DFT results

[vdW-DF-C09] SnSeTe (P63mc, hexagonal), under 1.5 GPa pressure: V/N = 27.5 Å³ per atom
[PBE+D3(BJ)] montroydite (mercury(II) oxide), shear strain of +1.5% between the [001] and [100] directions: ε(0) = 11.7; vs experiment: unstrained HgO (yellow, Pnma): static permittivity 9.4 (298 K, at 100 kHz)
[DFT (LDA)] Li8HfO6 (R-3, rhombohedral), under 2.5 GPa pressure: calculated E_gap = 5.42 eV
[DFT (LDA)] SnSiGe2O8 (C2/c, monoclinic) (remark: doubtful: it includes the strain energy of another functional's geometry): relative energy vs. P-1 ordering = 0.147 meV per atom
[DFT (LDA)] Pb2AlNbO6 (P4/mmm, tetragonal), under biaxial strain of +1% in the (001) plane: harmonic mean of the directional hole effective masses = 0.405 m0, strain energy Es = 2.572 meV per atom, mean in-plane normal stress in the tension-positive convention = 3.717 GPa
[HSE06@PBE] Na4AgCl5 (Immm, orthorhombic), uniaxial [010] strain of -1.5%: calculated E_gap = 4.12 eV
[DFT-PBE] Co2CS (Pmn21), -1.5% biaxial strain in the (010) plane: lattice constant a = 2.721 Å, cell length b = 6.265 Å, volumetric mass density = 6.140 g/cm³, mean nearest-neighbour (NN) spacing = 1.960 Å, smallest first-neighbour distance of carbon = 1.822 Å, longest C–neighbour distance in the first coordination sphere = 1.957 Å
[DFT-PBE] alpha-GaPO4 (P3121), +0.75% biaxial strain in the (0001) plane: V/N = 13.7 Å³ per atom; vs experiment: unstrained GaPO4 (P3121): volume 12.60 Å³/atom (173 K, diffraction)
[DFT-PBEsol] Ag2Li4BiSb (P4/nmm): lattice constant a = 4.333 Å, c = 15.11 Å, volumetric mass density = 6.723 g/cm³, mean nearest-neighbour (NN) spacing = 2.862 Å, smallest first-neighbour distance of bismuth = 2.906 Å, longest Bi–neighbour distance in the first coordination sphere = 3.064 Å
[DFT-PBEsol] SnSi2GeO8 (P-1, triclinic): CBM effective mass = 0.31 m0
[DFT-PBE] Sn2Ge2SeTe3 (Pm, monoclinic): calculated E_gap = 0.17 eV
[DFT-PBEsol] hexagonal tungsten(VI) oxide (P6/mmm, hexagonal), under biaxial strain of -3% in the (10-10) plane: calculated minimum vertical band gap = 1.282 eV; vs experiment: unstrained WO3 (P21/c): smallest direct gap 3.5 eV (direct optical gap, photoelectrochemical)